We ran PBE+D3(BJ) on ordered GaTe0.5Se0.5 (P-6m2, No. 187) and found that its calculated energy separation between the highest filled and lowest empty states is 0.165 eV and its calculated largest energy gap near the Fermi level is 0.214 eV. As measured, GaTe0.5Se0.5 (alloy, monoclinic, C2/m) has a band gap of 1.8 eV (nanostructure, photoluminescence).

When ordered Ge0.5Si2Sn0.5C2 (R3m, No. 160) is calculated with MS2, the near-Fermi-level density of states (DOS, window half-width ≈ 0.4 eV) is 0.120 states/eV per atom.

When IrCu (11-20) (P-6m2, No. 187) (4.0 Å thick film) is calculated with LDA, the work function φ is 4.81 eV.

When corundum-type titanium(III) oxide (0001) (R-3c, No. 167) (4.6 Å thick film) is calculated with PBEsol, the average nearest-neighbour interatomic distance is 1.865 Å, the extent of the slab's atomic coordinates along the surface normal is 2.734 Å and the minimum distance between any two atoms is 1.829 Å.

When Ta2WCN2 (Amm2) is calculated with LDA, the calculated bandgap is 0.00 eV.

When ordered ZnTe0.5S0.25Se0.25 (Amm2, No. 38) is calculated with r2SCAN, the calculated bandgap is 1.42 eV.

We ran r2SCAN on Ru3Ir5 (Amm2, No. 38) and found that its near-Fermi-level density of states (DOS, window half-width ≈ 0.4 eV) is 0.988 states/eV per atom.

We ran PBE0 on ordered CdSe0.5Te0.5 (P-4m2, No. 115) and found that its calculated largest energy gap near the Fermi level is 2.001 eV and its calculated energy separation between the highest filled and lowest empty states is 2.001 eV.

We ran PBEsol on Cd2Hg2SSe3 (Pm) and found that its unit cell dimension a is 6.991 Å, its unit-cell parameter b is 4.279 Å, its lattice parameter c is 7.421 Å, its density is 6.695 g/cm^3, its average nearest-neighbour interatomic distance is 2.594 Å and its cell angle beta (conventional cell) is 90.03 °.

We ran r2SCAN+rVV10 on MnFeNi (I4mm, No. 107) and found that its near-Fermi-level density of states (DOS, window half-width ≈ 0.2 eV) is 0.735 states/eV per atom, its Fermi velocity averaged over the Fermi surface is 3.455 10⁵ m/s, its near-E_F spin polarization is -20.74 % and its maximum local spin moment is 3.102 Bohr magnetons.

We ran PBEsol on B substituting for Si in Si2N2O (Cmc21) (1 in 12) and found that its total magnetic moment per cell is 0.927 Bohr magnetons and its maximum local spin moment is 0.100 Bohr magnetons.

When a sheet of PbSiAsSb (R3m) (1 layer) is calculated with LDA, the calculated bandgap is 0.46 eV.

We ran PBE on the (100) surface of TaNbAsP (Imm2) (8.4 Å film) and found that its near-Fermi-level density of states (DOS, window half-width ≈ 0.2 eV) is 0.606 states/eV per atom.

We ran PBEsol on ordered Hf0.5Zr0.5O2 (010) (Pc, No. 7) (10.5 Å thick film) and found that its ionisation energy is 7.24 eV.

We ran PET-OMat-S (machine-learned potential) on TiAu2 (I4/mmm, No. 139) and found that its mean atomic volume is 17.1 A^3/atom. Measurements on TiAu2 (I4/mmm) find a volume of 16.74 Å³/atom (diffraction).

When the (110) surface of AlSb (F-43m) (4.4 Å film) is calculated with PBE, the calculated bandgap is 1.43 eV. Experiment gives bulk AlSb (sphalerite, F-43m) a band gap of 1.6 eV (298 K).